crystal; symmetry; system; theory; remark; result; experimental value
Mn2B (dimanganese boride); #140; -; DFT-LDA; -; density of states within about 0.2 eV of the Fermi level 0.765 states/eV per atom; -
A15 AuTa3; -; -; MS2; -; density of states within about 0.2 eV of the Fermi level 1.397 states/eV per atom; -
W2PdB2; Immm; on the lattice of W2CoB2; r2SCAN meta-GGA; -; "density of states within about 0.2 eV of the Fermi level 0.287 states/eV per atom; Drude plasma energy (mean over directions) 4.344 eV; resistivity times mean free path, ρλ (mean over directions) 14.20 10⁻¹⁶ Ω m²"; -
CNbTi; #156; -; DFT-LDA; -; "density of states within about 0.2 eV of the Fermi level 1.000 states/eV per atom; mean Fermi velocity 2.550 10⁵ m/s"; -
Mg2Ni3N; R-3m; -; DFT (PBEsol); -; "density of states within about 0.2 eV of the Fermi level 0.486 states/eV per atom; shear modulus (Hill average) 56.34 GPa; Young's modulus (Hill average) 149.5 GPa; elastic constant C11 248.2 GPa; elastic constant C12 107.1 GPa; elastic constant C13 85.36 GPa"; -
AlCTi2 MAX phase; #194; +3% biaxial strain in the (0001) plane, other dimensions held; DFT (PBE); -; "density of states within about 0.2 eV of the Fermi level 0.346 states/eV per atom; energy relative to the unstrained cell 26.46 meV/atom; mean in-plane stress, positive in tension 9.565 GPa"; -
IrSe2 (iridium diselenide); #136; -; DFT (PBEsol); -; density of states within about 0.2 eV of the Fermi level 1.098 states/eV per atom; -
AsGa2P; #166; on the lattice of Al2PAs; vdW-DF; -; "density of states within about 0.2 eV of the Fermi level 0.502 states/eV per atom; mean Fermi velocity 7.855 10⁵ m/s"; -
B1 scandium nitride; -; at 4 GPa; DFT-LDA; -; density of states within about 0.2 eV of the Fermi level 0.038 states/eV per atom; -
YP (yttrium phosphide); #225; -; DFT (PBEsol); -; "density of states within about 0.2 eV of the Fermi level 0.114 states/eV per atom; Drude plasma energy (mean over directions) 2.526 eV; resistivity times mean free path, ρλ (mean over directions) 54.80 10⁻¹⁶ Ω m²"; -
CuMo2Ru; #99; on the lattice of Ti2RuCu; r2SCAN meta-GGA; -; "density of states within about 0.2 eV of the Fermi level 0.978 states/eV per atom; mean Fermi velocity 2.609 10⁵ m/s; Drude plasma energy (mean over directions) 4.159 eV; Drude plasma energy (in the basal plane) 4.171 eV; Drude plasma energy (along c) 4.136 eV; resistivity times mean free path, ρλ (mean over directions) 9.734 10⁻¹⁶ Ω m²"; -
Ag2Na; #227; -; DFT-LDA; -; density of states within about 0.2 eV of the Fermi level 0.262 states/eV per atom; -
Cu3P (copper(I) phosphide); #194; -; DFT (PBE); -; density of states within about 0.2 eV of the Fermi level 0.076 states/eV per atom; -
A15 IrNb3; -; -; DFT-LDA; -; density of states within about 0.2 eV of the Fermi level 0.673 states/eV per atom; -
Cr3Si-type PtTi3; -; -; r2SCAN meta-GGA; -; density of states within about 0.2 eV of the Fermi level 1.150 states/eV per atom; -
NiAs-type SnCu; P63/mmc; -1.2% biaxial strain in the (0001) plane; PBE+D3(BJ)+SOC; -; "density of states within about 0.2 eV of the Fermi level 0.313 states/eV per atom; mean Fermi velocity 11.07 10⁵ m/s; energy relative to the unstrained cell 3.307 meV/atom; mean in-plane stress, positive in tension -2.310 GPa"; -
C2Hf2NTi; #164; -; DFT (PBE); -; density of states within about 0.2 eV of the Fermi level 0.183 states/eV per atom; -
Ta (tantalum); #229; at 16 GPa; DFT (PBE); -; "density of states within about 0.2 eV of the Fermi level 1.253 states/eV per atom; mean Fermi velocity 6.376 10⁵ m/s"; -
NaCl-type lanthanum monotelluride; -; -; DFT (PBEsol); -; "density of states within about 0.2 eV of the Fermi level 0.694 states/eV per atom; mean Fermi velocity 6.363 10⁵ m/s; shear modulus (Hill average) 23.51 GPa; Young's modulus (Hill average) 62.62 GPa; elastic constant C11 160.9 GPa; elastic constant C12 12.74 GPa"; -
PtAl5; P4/mmm; -; vdW-DF-C09; -; density of states within about 0.2 eV of the Fermi level 0.391 states/eV per atom; -
hcp lithium; #194; +1.5% uniaxial strain along [0001]; r2SCAN meta-GGA; -; "density of states within about 0.2 eV of the Fermi level 0.454 states/eV per atom; mean Fermi velocity 8.526 10⁵ m/s; Drude plasma energy (mean over directions) 6.770 eV; Drude plasma energy (in the basal plane) 6.816 eV; Drude plasma energy (along c) 6.677 eV; resistivity times mean free path, ρλ (mean over directions) 9.836 10⁻¹⁶ Ω m²"; unstrained Li (Im-3m): plasma energy = 6.4 eV (Drude fit to optical data)
fluorite-type scandium dihydride; -; -; r2SCAN meta-GGA; -; "density of states within about 0.2 eV of the Fermi level 0.223 states/eV per atom; mean Fermi velocity 5.923 10⁵ m/s"; -
Al2Nb3W3; #155; -; rev-vdW-DF2; -; density of states within about 0.2 eV of the Fermi level 0.931 states/eV per atom; -
A7 antimony; -; +0.5% uniaxial strain along [1-100]; LDA (VWN); doubtful; density of states within about 0.2 eV of the Fermi level 0.076 states/eV per atom; -
face-centered cubic gold; -; at 2 GPa; DFT (PBE); -; "density of states within about 0.2 eV of the Fermi level 0.279 states/eV per atom; mean Fermi velocity 13.51 10⁵ m/s; Drude plasma energy (mean over directions) 9.031 eV; resistivity times mean free path, ρλ (mean over directions) 8.287 10⁻¹⁶ Ω m²"; Au (Fm-3m) at ambient pressure: plasma energy = 9 eV
4H-silver; #194; -1.5% biaxial strain in the (0001) plane; SCC-DFTB (tight binding); -; "density of states within about 0.2 eV of the Fermi level 0.332 states/eV per atom; mean Fermi velocity 11.76 10⁵ m/s; energy relative to the unstrained cell 4.044 meV/atom; mean in-plane stress, positive in tension -2.572 GPa"; -
Cu2MoRu; P4/mmm; -; DFT-LDA; -; "density of states within about 0.2 eV of the Fermi level 0.692 states/eV per atom; mean Fermi velocity 3.686 10⁵ m/s"; -
Nb (niobium); #229; -0.75% biaxial strain in the (001) plane; DFT (PBEsol); -; "density of states within about 0.2 eV of the Fermi level 1.484 states/eV per atom; mean Fermi velocity 5.712 10⁵ m/s; Drude plasma energy (mean over directions) 9.439 eV; Drude plasma energy (in the basal plane) 9.478 eV; Drude plasma energy (along c) 9.362 eV; resistivity times mean free path, ρλ (mean over directions) 3.825 10⁻¹⁶ Ω m²"; unstrained Nb (Im-3m): plasma energy = 7.21 eV (from infrared Drude fit, optical), plasma energy = 7.91 eV (from infrared Drude fit, optical), product of resistivity and mean free path = 3.72 10⁻¹⁶ Ω m² (the material constant of Mayadas et al.)
TaP (tantalum phosphide); #187; -; DFT-LDA; -; "density of states within about 0.2 eV of the Fermi level 0.148 states/eV per atom; Drude plasma energy (mean over directions) 2.201 eV; Drude plasma energy (in the basal plane) 1.958 eV; Drude plasma energy (along c) 2.619 eV; resistivity times mean free path, ρλ (mean over directions) 47.87 10⁻¹⁶ Ω m²; resistivity times mean free path, ρλ (in the basal plane) 56.27 10⁻¹⁶ Ω m²"; -
CuTi; #123; on the lattice of TiGa; r2SCAN meta-GGA; -; "density of states within about 0.2 eV of the Fermi level 0.853 states/eV per atom; mean Fermi velocity 4.432 10⁵ m/s; spin polarisation near the Fermi level 15.54 %; largest spin moment on one atom 0.741 μB"; -
D022 Ga3Ta; -; +1.2% biaxial strain in the (001) plane; PBEsol+SOC; -; density of states within about 0.2 eV of the Fermi level 0.206 states/eV per atom; -
N4NbZr3; #123; -; r2SCAN meta-GGA; -; density of states within about 0.2 eV of the Fermi level 0.351 states/eV per atom; -